Simulation summary

compound & symmetry & case & method & theoretical bandgap energy [eV] & measured \\
\hline
In₄As₃Sb & R3m & (0001)-plane biaxial strain: -1.5%, cell clamped out of plane & DFT-HSE06 & 0.0 & - \\
K₂ZrTeO₆ & Fm3̄m & - & DFT-HSE06 & 4.1 & - \\
Hf₂Nb₂N₃ & I4/mmm & - & optPBE-vdW & 0.0 & - \\
Rb₂AgCuTe₂ & P6̄m2 & at the lattice parameters of K₂AgCuTe₂ & GW (G₀W₀@HSE06) & 1.9 & - \\
Cu2Ni & Cmcm & - & AM05 & 0.0 & - \\
Na₂In₂S₃Te & C2 & - & Hartree-Fock+SOC & 8.6 & - \\
kesterite AZTS & - & pressure: 8 GPa & DFT-HSE06 & 1.8 & - \\
Hf₃TaC₂N₂ & Cmmm & at the lattice parameters of Hf₃ZrC₂N₂ & LAK & 0.0 & - \\
SrCoAl₆ & P4/mmm & - & DFT-HSE06 & 0.0 & - \\
LaGaSi & P6̄m2 & - & DFT-r2SCAN & 0.0 & - \\
CaAl₄ & I4/mmm & - & DFT-PBEsol & 0.0 & - \\
Sr₃BeN₂O & P4/mmm & at the lattice parameters of Ca₃BeN₂O & DD-r2SCANH & 2.4 & - \\
NaYS2 & I41/amd & - & optB88-vdW & 2.1 & NaYS2 (R-3m): band gap 4.01 eV (doped, band edge in photoluminescence excitation) \\
WCu5Al4 & P4/mmm & on the lattice of WRu5Al4 & DFT-PBEsol & 0.0 & - \\
Cs₂RbInF₆ & Fm3̄m & - & DD-RSH-CAM & 11.5 & - \\
beta-Si3N4 & P63/m & -1.5% uniaxial strain along [11-20] & DFT-HSE06 & 5.7 & unstrained Si3N4 (amorphous): band gap 5.0 eV (298 K) \\